Al2B (P-3m1) by OFR2 => ΔE_f 0.0 eV atom⁻¹
V2Ir3In (P4/mmm) by vdW-DF2 => near-Fermi-level density of states (DOS, window half-width ≈ 0.2 eV) 1.153 states/eV per atom
Tl4H2SeSBr2 (Pm) by MACE-MPA-0 (machine-learned potential) => volume 30 Å³ per atom
IrGe (P6_3/mmc) by PET-OMAD-S (machine-learned potential) => G_H 55.67 GPa, isotropic Young's modulus in the Voigt–Reuss–Hill (VRH) scheme 152.8 GPa, elastic constant C11 219.9 GPa, elastic constant C12 185.4 GPa, elastic constant C13 148.4 GPa, elastic constant C33 426.1 GPa
Rb2LiIrI6 (P-3m1), at 1 GPa by HSE06 => volume 37 Å³ per atom
Ba2CaCl6 (P-62m), on the lattice of Ba2SrCl6 by HSE06 => theoretical direct gap E_g,dir 5.651 eV
FeAsO4 (I41md) by MS-B86bl => maximum atom-resolved spin moment 2.748 Bohr magnetons [experiment: FeAsO4 (P21/c): ordered moment 4.01 μB (for Fe, 4.2 K, time-of-flight neutron powder diffraction)]
stannite Cu2CdSiTe4 (I-42m), +1% biaxial strain in the (001) plane by GW (G0W0@PBEsol) => theoretical energy gap 0.8 eV
ZrMoS4 (Pm), +3% biaxial strain in the (001) plane by r²SCAN+D3(BJ) => volume 21 Å³ per atom
In2P2S2Te5Se (P1), +1% uniaxial strain along [010], other dimensions held by PBEsol => lowest zone-centre optic mode frequency (negative when imaginary) 26.49 cm^-1
L12 NiAu3 (Pm-3m) by r2SCAN (remark: doubtful) => average Fermi velocity 4.420 10⁵ m/s
L10 AuCu by HSE12 => volume 15 Å³ per atom [experiment: volume 14.39 Å³/atom (diffraction)]
CaTaIr2Al (I-4m2) by PBEsol => elastic constant C33 243.4 GPa, elastic constant C44 34.98 GPa, Drude plasma energy ħω_p averaged over directions 3.582 eV, bare in-plane plasma frequency ω_p,ab 3.488 eV, c-axis Drude plasma frequency 3.764 eV, bulk resistivity × MFP, directional mean 14.51 10⁻¹⁶ Ω m²
Sc4Ag4Al3Ga (Imm2) by PBEsol => B_0 93 GPa
CrB4 (Immm), +1.6% biaxial strain in the (001) plane by HSE06 => theoretical energy gap 0.0 eV
BaCaIn2Al2Te8 (P422) by HSE06 => theoretical direct gap E_g,dir 1.717 eV